DFT results

MnZnBr4 in P2/m
functional: LDA (VWN)
largest atomic spin magnetic moment: 4.405 μ_B

manganese zinc telluride (MnZnTe2) in #160, point defect V_{Te}^{0} (next to 3 Mn and 1 Zn), 28 atoms per supercell
functional: LDA
remark: not the ground state
largest atomic spin magnetic moment: 4.697 μ_B

FeCl3 (ferric chloride) in #149
functional: PBEsol
largest atomic spin magnetic moment: 3.898 μ_B
expt.: FeCl3 (R-3): ordered moment = 4.3 μB (for Fe, 4.2 K, neutron diffraction)

Na3MnCAsO7 in P21/m
functional: PBE
largest atomic spin magnetic moment: 4.831 μ_B

NaLiCuW2O8 in #1
functional: LDA+U
largest atomic spin magnetic moment: 0.705 μ_B

WS2 (tungsten disulfide), W-site vanadium in a sheet, sublattice concentration 1/12
functional: r2SCAN
largest atomic spin magnetic moment: 0.464 μ_B

MnFeS2O8 in C2/m
functional: PBEsol
largest atomic spin magnetic moment: 4.411 μ_B

VNbO4 in I41md, (110) surface, 7.0 Å film
functional: r2SCAN+rVV10
largest atomic spin magnetic moment: 1.467 μ_B

hafnium vanadium oxide (HfVO4) in #65, (010) surface plane, 13.3 Å thick
functional: PBE
largest atomic spin magnetic moment: 1.171 μ_B

MnSO4 (manganese sulfate) in #63
functional: rSCAN
largest atomic spin magnetic moment: 4.496 μ_B
expt.: ordered moment = 4.8 μB (for Mn, 4.2 K, neutron powder diffraction)

MnS2 (manganese disulfide) in #205, (001) surface plane, 5.4 Å thick
functional: PBEsol
largest atomic spin magnetic moment: 2.650 μ_B

magnesium nickel oxide (MgNiO2) in #166, (11-20) surface plane, 8.9 Å thick
functional: PBEsol
largest atomic spin magnetic moment: 1.511 μ_B